DFT results

crystal & symmetry & experimental value & method & volume [Å^3/atom] \\
\hline
Sn2Ag2Sr & I4/mmm, No. 139 & volume = 25.58 Å³/atom (diffraction) & vdW-DF2 & 29.6 \\
Ni3RuCoSi10 & Imm2, No. 44 & - & DFT-LDA & 13.0 \\
ordered Ge0.375Sn0.375Si0.25 & Cm, No. 8 & - & GFN1-xTB (tight binding) & 26.6 \\
SnGe2O6 & C2 & - & DFT-LDA & 13.7 \\
ordered Cd0.5Zn0.5S & P3m1, No. 156 & - & GGA-PBE & 23.2 \\
Li3Sb & Immm, No. 71 & Li3Sb (Fm-3m): volume = 17.64 Å³/atom (diffraction) & r2SCAN meta-GGA & 17.5 \\
InAlSc4N6 & C2, No. 5 & - & GGA-PBE & 11.3 \\
NbTaTe4Se4 & P2, No. 3 & - & GGA-PBEsol & 25.4 \\
Au & - & volume = 16.96 Å³/atom (diffraction) & revPBE & 18.5 \\
InAlSe3 & R3c & - & GGA-PBE & 23.6 \\
FeCo & Cmmm, No. 65 & FeCo (Pm-3m): volume = 11.66 Å³/atom (diffraction) & GGA-PBEsol & 10.9 \\
BiIn & P4/nmm, No. 129 & volume = 29.88 Å³/atom (diffraction) & GGA-PBEsol & 29.2 \\
Sr2TiSnO6 & P4/mmm & - & GGA-PBEsol & 12.6 \\
FeSi-type ReSi & - & volume = 13.61 Å³/atom (diffraction) & GGA-PBEsol & 13.5 \\
Sn2NiPtHf2 & R3m, No. 160 & - & PET-OMat-S (machine-learned potential) & 20.4 \\
AlCo8Nb2Ta & Cm, No. 8 & - & GGA-PBE & 12.3 \\